Computed values

DFT (LDA) run on wurtzite GaN (P63mc), (10-10) surface, 11.0 Å film finished: electron affinity (EA) = 4.22 eV; vs experiment: electron affinity = 4.06 eV ((10-10) face, scanning tunnelling spectroscopy in vacuum)
DFT (LDA) run on HfI2N2Zr (R3m), freestanding sheet, 2 layers (remark: doubtful) finished: electron affinity (EA) = 4.37 eV